Simulation summary

Within DFT-PBEsol, lutetium molybdenum nitride (LuMoN<sub>3</sub>) (space group No. 40) is found to have an electron effective mass of 1.00 m_e.
Within MACE-MPA-0 (machine-learned potential), tungsten gallium carbide (W<sub>2</sub>GaC) (space group No. 194) (under 1.5 GPa pressure) (remark: without LO-TO splitting) is found to have a highest zone-center phonon of 396 cm-1.
Within hybrid DFT (HSE06), strontium nickel arsenide (SrNi<sub>2</sub>As<sub>2</sub>) (space group No. 139) is found to have a volume of 17.4 Å³/atom.
Within optB88-vdW, silver vanadium selenide (Ag<sub>3</sub>VSe<sub>4</sub>) (space group No. 215) is found to have a volume of 30.0 Å³/atom.
gallium aluminum arsenide (Ga<sub>2</sub>Al<sub>3</sub>As<sub>5</sub>) (space group No. 160) was studied in PET-OMat-S+D3(BJ) (machine-learned potential), where its shear modulus (Hill average) equals 39.94 GPa, its Young's modulus (Hill average) equals 100.8 GPa, its elastic constant C11 equals 131.4 GPa, its elastic constant C12 equals 44.35 GPa, its elastic constant C13 equals 35.71 GPa and its elastic constant C33 equals 140.1 GPa.
mercury zinc sulfide (HgZn<sub>3</sub>S<sub>4</sub>) (space group No. 215) was studied in PET-OMAD-S (machine-learned potential), where its lowest optical phonon at the zone centre (negative if imaginary) equals 50.64 cm⁻¹.
Within DFT (r2SCAN), strontium manganese antimonide (SrMn<sub>2</sub>Sb<sub>2</sub>) (space group No. 139) (under 0.5 GPa pressure) is found to have a magnetic moment of 0.00 μB/atom.
AsP<sub>11</sub>Sr<sub>4</sub> (space group No. 1) (lattice parameters set to Ba<sub>4</sub>AsP<sub>11</sub> values) was studied in DFT-PBEsol, where its lowest optical phonon at the zone centre (negative if imaginary) equals 47.51 cm⁻¹.
AgAuIn<sub>4</sub> intermetallic (space group No. 123) was studied in DFT (r2SCAN), where its density of states within about 0.4 eV of the Fermi level equals 0.326 states/eV per atom, its highest zone-centre vibration of the computed cell equals 151.2 cm⁻¹ and its energy of mixing from AuIn2 and AgIn2 in the Fm-3m structure equals 0.588 meV/atom.
Within rev-vdW-DF2, RhZnSn intermetallic (space group No. 216) (lattice parameters set to AgZnSn values) is found to have a computed band gap of 0.00 eV.
Within DFT (r2SCAN), zinc lead oxide (ZnPbO<sub>3</sub>) (space group No. 155) is found to have a formation energy of -1.19 eV/atom.
scandium indium nitride (Sc<sub>3</sub>InN<sub>4</sub>) (space group No. 47) ((010) biaxial strain, ε = +2.4%) was studied in DFT (r2SCAN), where its volume equals 12.2 Å³/atom.
Within PET-OMAD-S+D3(BJ) (machine-learned potential), zinc-blende indium antimonide (ε_[110] = -2%, uniaxial) is found to have a lowest optical phonon at the zone centre (negative if imaginary) of 184.4 cm⁻¹, a mean lattice thermal conductivity at 300 K of 11.69 W/(m K) and a mean lattice thermal conductivity at 300 K with a single isotope of each element of 11.76 W/(m K). In experiments on unstrained InSb (F-43m), the thermal conductivity is 20 W/(m K) (300 K).
InGaO2 (space group R-3m) was studied in DFT (LDA), where its density of states within about 0.4 eV of the Fermi level equals 0.044 states/eV per atom.
Within DFT-PBEsol, AlGa<sub>5</sub>P<sub>4</sub>Sb<sub>2</sub> (space group No. 25) (remark: doubtful) is found to have an electron effective mass of 0.11 m_e.
Within N12, CaZrGe2O7 (space group C2) is found to have a mean electronic relative permittivity of 3.516 and a long-wavelength refractive index (mean over directions) of 1.875.